Computed values

[DFT (LDA)] CaGeSb2Zn [P-6m2, No. 187]: density of electronic states g(E) within roughly 0.2 eV on either side of the Fermi level = 0.307 states/eV per atom
[r2SCAN+D3(BJ)] SSeTe2W2 [P3m1, No. 156], -3% biaxial strain in the (0001) plane (remark: without LO-TO splitting): highest optical phonon frequency at Γ = 410 cm-1
[PET-MAD-S 1.6 (machine-learned potential)] TlCdI3 [Cmcm]: frequency of the lowest Γ-point optical mode (negative values denote imaginary frequencies) = 25.90 cm-1
[DFT (LDA)] 1T-TaS2 [P-3m1], at 8 GPa: frequency of the lowest Γ-point optical mode (negative values denote imaginary frequencies) = 256.1 cm-1
[DFT-r2SCAN] Pb3STe2 [I4/mmm, No. 139], -1.6% biaxial strain in the (001) plane: unit-cell parameter a = 4.442 Å, c = 19.08 Å, calculated density = 8.019 g/cm3, average nearest-neighbor distance = 3.053 Å, shortest S–X distance (X in the first shell) = 2.958 Å, maximum first-shell S–neighbour separation r_max = 3.141 Å
[LAK] rock-salt SrS [Fm-3m], +3% uniaxial strain along [001]: computed minimum vertical band gap = 3.610 eV [expt.: unstrained SrS (NaCl type, Fm-3m): smallest direct gap 4.83 eV (single crystal, 2 K, direct gap at X point)]
[PET-OMat-S (machine-learned potential)] Al8As5P3 [Pm, No. 6], -3.6% uniaxial strain along [001]: atomic volume = 22.0 A^3/atom
[DFT (LDA)] 2H delafossite AlAuO2: atomic volume = 10.7 A^3/atom
[LAK] As2Zn3 [Pn-3m, No. 224], at 3 GPa (remark: doubtful): density of electronic states g(E) within roughly 0.2 eV on either side of the Fermi level = 0.102 states/eV per atom
[DFT-PBEsol] CaO6SrZr2 [P4/mmm, No. 123]: enthalpy of formation = -3.27 eV per atom
[DFT-PBE] GePt2Si [P21/m, No. 11]: density of electronic states g(E) within roughly 0.2 eV on either side of the Fermi level = 0.244 states/eV per atom
[MACE-MPA-0 (machine-learned potential)] AlB2 [P6/mmm, No. 191], -4.5% biaxial strain in the (0001) plane (remark: without LO-TO splitting): highest optical phonon frequency at Γ = 910 cm-1 [expt.: unstrained AlB2 (hexagonal AlB2-type, P6/mmm): highest zone-centre phonon 980 cm⁻¹ (Raman scattering)]
[Tersoff (force field)] GeSi3 [P3m1, No. 156], +1.5% biaxial strain in the (0001) plane: ΔE vs. the undeformed cell = 5.897 meV per atom, mean in-plane stress (negative in compression) = 2.986 GPa
[DFT-PBE] AgAl2Co [P4/mmm, No. 123], -1% biaxial strain in the (001) plane: magnetic moment per atom = 0.12 μB/atom
[r2SCAN+rVV10] MoS2Se2W [P-6m2, No. 187], +3% biaxial strain in the (0001) plane: atomic volume = 20.2 A^3/atom
[RPBE] Ba3Nb2O9Sr [P63/mmc, No. 194], -2.25% biaxial strain in the (0001) plane: computed bandgap energy = 3.60 eV
[DFT (LDA)] Se3W [P4/mbm, No. 127]: enthalpy of formation = 0.17 eV per atom
[WC] CdHgSSe [P3m1, No. 156], +1.5% uniaxial strain along [11-20]: computed bandgap energy = 0.00 eV
[PBE+D3(BJ)] GaInSSe [P-6m2, No. 187], -3% uniaxial strain along [0001]: frequency of the lowest Γ-point optical mode (negative values denote imaginary frequencies) = 25.46 cm-1
[DFT (LDA)] AlInP2 [P-4m2, No. 115]: atomic volume = 22.2 A^3/atom
[PBE+U] Zr2TiSiO8 [I-4]: electron band mass = 2.83 m₀
[DFT-PBEsol] MoN2Zr [P-3m1, No. 164], -4.5% biaxial strain in the (0001) plane: density of electronic states g(E) within roughly 0.2 eV on either side of the Fermi level = 0.270 states/eV per atom
[DFT-PBE] Fe7Co [P2/m], -0.8% biaxial strain in the (100) plane: magnetic moment per atom = 2.28 μB/atom
[rSCAN] CoLaO3 [Imma, No. 74], spins ferromagnetic: magnetic moment per atom = 0.34 μB/atom [expt.: CoLaO3 (phase not stated): saturation moment per atom 0.14 μB (epitaxial film under tensile strain)]
[SevenNet-0 (machine-learned potential)] BaCaO6Sn2 [P4/mmm, No. 123]: frequency of the lowest Γ-point optical mode (negative values denote imaginary frequencies) = -132.3 cm-1
[revPBE+SOC] ReW [Pm-3m, No. 221], at 16 GPa: density of electronic states g(E) within roughly 0.2 eV on either side of the Fermi level = 0.775 states/eV per atom, Fermi velocity averaged over the Fermi surface = 6.344 10⁵ m/s
[rVV10] Ba2F8GeSn [P4mm, No. 99]: computed bandgap energy = 3.48 eV
[PBE+D3] GaTe, two-dimensional crystal: computed minimum vertical band gap = 1.750 eV
[DFT-PBE] Pd2Pb [P63/mmc]: density of electronic states g(E) within roughly 0.4 eV on either side of the Fermi level = 0.698 states/eV per atom
[optB88-vdW] Sc5Si3 [P63/mcm], on the lattice of Sc5Ge3: density of electronic states g(E) within roughly 0.4 eV on either side of the Fermi level = 0.730 states/eV per atom
[DFT (LDA)] Mo2S2SeTe [P3m1, No. 156], +2.4% biaxial strain in the (0001) plane: atomic volume = 19.9 A^3/atom
[rSCAN] Ga2O5Si [Pnma, No. 62]: electron band mass = 0.35 m₀